First-principles data

1. Mg3ZnO4 (space group Cmmm): LDA E − E(C2/m order, 42% unlike pairs) 0.737 meV/atom
2. NbO$_4$Y (space group P2$_1$): HSE06@PBE calculated E$_g$^dir 4.892 eV [observed: NbO4Y (monoclinic fergusonite, C2/c): band gap = 4.56 eV (powder, 300 K, diffuse reflectance)]
3. Ba$_2$Bi$_2$Zn (space group Ibam), +3% biaxial (010) strain at constant perpendicular cell length: MACE-MPA-0 (machine-learned potential) ΔE vs. the undeformed cell 13.19 meV/atom, half-trace of the in-plane stress tensor (compression negative) 1.658 GPa
4. α-SeSn (space group Pnma), (100) biaxial strain, ε = -2.4%: LDA volume 25 Å3/atom [observed: unstrained SeSn (Fm-3m): volume = 27.27 Å³/atom (diffraction)]
5. BaSrPb6 (space group Fm-3m): PBE calculated band gap 0.0 eV
6. cubic Laves phase HfNi$_2$: MACE-MPA-0 (machine-learned potential) volume 14 Å3/atom [observed: volume = 13.72 Å³/atom (diffraction)]
7. Pb$_3$Si (space group P6$_3$mc): PET-OMat-S (machine-learned potential) elastic modulus C$_{44}$ 7.70 GPa, Poisson's ratio (Voigt–Reuss–Hill average) 0.423, longitudinal acoustic velocity (polycrystalline average) 2.168 km s⁻¹, polycrystalline transverse sound velocity 0.793 km s⁻¹, Debye temperature Θ$_D$ from the average sound velocity 80.62 K
8. AgBiBr$_6$Cs$_2$ (space group Fm-3m): PBEsol volume 35 Å3/atom
9. Al$_2$As$_3$In (space group Cm): MACE-MPA-0 (machine-learned potential) Hill shear modulus 29.35 GPa, E$_{Hill}$ 77.02 GPa, Poisson's ratio (Voigt–Reuss–Hill average) 0.312, hardness (Vickers, empirical estimate) 4.431 GPa, longitudinal acoustic velocity (polycrystalline average) 4.999 km s⁻¹, polycrystalline transverse sound velocity 2.612 km s⁻¹
10. Co3InSnS2 (space group R-3m), +3% biaxial strain in the (11-20) plane, other dimensions held: rev-vdW-DF2 calculated band gap 0.2 eV
11. C$_5$Ge$_2$Si$_5$ (space group Cm): revPBE+D3(BJ) N(E) within ~0.4 eV of E$_F$ 0.282 states/eV per atom
12. C$_2$SiTi (space group P3m1), ordered, space group P3m1, 12% unlike pairs: PBE (remark: doubtful: it includes the strain energy of another functional's geometry) E$_{form}$ -0.2 eV atom⁻¹
13. As$_2$SnTe$_2$Ti (space group Imm2): optB88-vdW N(E) within ~0.2 eV of E$_F$ 0.598 states/eV per atom
14. Cu$_2$GaInO$_4$ (space group P2/m): revTPSS (remark: doubtful) hole eff. mass (directional harmonic avg.) 1.097 mₑ
15. Ta2Se5 (space group Cmmm): PBE volume 29 Å3/atom
16. PbAl2ZrO6 (space group I-42m): PBEsol E$_{form}$ -2.6 eV atom⁻¹
17. Ca$_2$GeN$_4$Ti (space group I-4): PBEsol effective mass of electrons 1.02 mₑ
18. GaNaSSe, freestanding sheet: PBE mean nearest-neighbour distance 2.599 angstrom, vertical distance between the top and bottom atoms 5.753 angstrom, lattice constant a 3.891 angstrom, average of the 4 shortest interatomic distances from the Na site 2.789 angstrom
19. Co$_2$FeNi$_2$Pt$_3$ (space group P4mm): r2SCAN (remark: doubtful: it includes the strain energy of another functional's geometry) E$_{form}$ -0.1 eV atom⁻¹
20. AgGaO$_4$Zn$_2$ (space group P2/m), -1.2% [001] uniaxial strain: PBEsol calculated band gap 0.7 eV
21. BaPbTi2O6 (space group Amm2), +0.75% biaxial strain in the (001) plane: PBE volume 13 Å3/atom
22. beta-N$_4$Sn$_3$ (space group P6$_3$/m): PBE density ρ 5.698 g/cm³, mean nearest-neighbour distance 2.051 angstrom, lattice constant a 8.939 angstrom, c-axis lattice parameter 3.472 angstrom, average of the 4 shortest interatomic distances from the Sn site 2.060 angstrom [observed: N4Sn3 (γ, spinel, Fd-3m): density = 7.42 g/cm³]
23. NbSe$_5$Ta (space group I4mm): optB86b-vdW (remark: doubtful: it includes the strain energy of another functional's geometry) E$_{form}$ -0.1 eV atom⁻¹
24. C$_2$Hf$_3$N$_2$Nb (space group Cm), -1.5% [001] uniaxial strain: PBE N(E) within ~0.2 eV of E$_F$ 0.299 states/eV per atom, ΔE vs. the undeformed cell 3.547 meV/atom, axial stress under uniaxial loading (tensile positive) -6.353 GPa
25. AlGa$_3$O$_6$ (space group Cm), at 3 gigapascals: PBE0@PBE calculated E$_g$^dir 5.391 eV [observed: Al0.5Ga1.5O3 (alloy, monoclinic beta, C2/m): band gap = 5.15 eV (film, XPS energy loss onset)]
26. K$_2$NbO$_6$Ta (space group P4/mmm), +2.4% [001] uniaxial strain: PBEsol calculated E$_g$^dir 1.816 eV
27. WPdGe (space group P-62m): PBE calculated band gap 0.0 eV
28. HfNbN2 (space group P-1): PBEsol volume 11 Å3/atom
29. MoSiC2 (space group P3m1): LDA N(E) within ~0.2 eV of E$_F$ 0.406 states/eV per atom
30. Al$_2$GaN$_2$P (space group P2$_1$): PET-OMat-S (machine-learned potential) compression modulus 135 GPa
31. GaAlP2 (space group P3m1): PBE volume 21 Å3/atom
32. WMo7N8 (space group Cm), +1.5% biaxial strain in the (010) plane: PBE volume 10 Å3/atom